Computed values

PBE0 predicts that Na₂ZnSn₂S₆ (No. 43) has a length of lattice vector a of 13.033 angstrom, a unit-cell edge length b of 23.853 angstrom and a c of 7.383 angstrom. Experiment gives it a = 12.951, b = 23.58, c = 7.285 Å (293 K, diffraction, on the paper's own axes). revPBE predicts that CsCl-type TiRu has a length of lattice vector a of 3.096 angstrom. In the lab, it shows a = 3.067 Å (B2). revPBE+D3 gives hexagonal Ni₂P a length of lattice vector a of 5.782 angstrom and a c of 3.285 angstrom. Experimentally, it has a = 5.861 Å (Ni2P type, 298 K, powder XRD). vdW-DF3-opt2 gives beta-Ge₃N₄ (No. 176) a length of lattice vector a of 8.085 angstrom and a c of 3.097 angstrom. In the lab, it shows a = 8.038, c = 3.074 Å (powder). r2SCAN0 gives KLuW2O8 (C2/c) a length of lattice vector a of 10.571 angstrom, a unit-cell edge length b of 10.215 angstrom, a c of 7.447 angstrom and an angle β between lattice vectors a and c of 130.80 degrees. In the lab, KLuW2O8 (C2/c) shows a = 10.576, b = 10.214, c = 7.487 Å (single crystal, single-crystal X-ray diffraction, on the paper's own axes). vdW-DF3-opt2 gives Li₂MoO₃(TeO₃) (No. 14) a length of lattice vector a of 5.358 angstrom, a unit-cell edge length b of 13.056 angstrom, a c of 8.421 angstrom and an angle β between lattice vectors a and c of 124.92 degrees. r2SCAN0 gives LaB₄ (No. 127) a length of lattice vector a of 7.305 angstrom and a c of 4.177 angstrom. In the lab, it shows a = 7.3, c = 4.17 Å (ThB4 type). revPBE predicts that CrB (Cmcm) has a length of lattice vector a of 2.939 angstrom, a unit-cell edge length b of 7.868 angstrom and a c of 2.926 angstrom. Measurements on CrB (Cmcm) find a = 2.96, b = 7.81, c = 2.94 Å (diffraction, on the paper's own axes). HSEsol predicts that Heusler Ru2MnGa (Fm-3m) has a length of lattice vector a of 5.926 angstrom. As measured, it has a = 5.992 Å (L21, 298 K). r2SCAN+D3 predicts that yellow InCl has a length of lattice vector a of 12.196 angstrom. In experiments on it, a = 12.368 Å (cubic). GGA-PBE gives Na₂Ti₂Sb₂O (No. 139) a length of lattice vector a of 4.152 angstrom and a c of 16.824 angstrom. Measurements on Na2Ti2Sb2O (I4/mmm) find a = 4.144, c = 16.561 Å. r2SCANh predicts that rock salt RbCl (No. 225) has a length of lattice vector a of 6.612 angstrom. Measurements on it find a = 6.581 Å (NaCl structure, 300 K).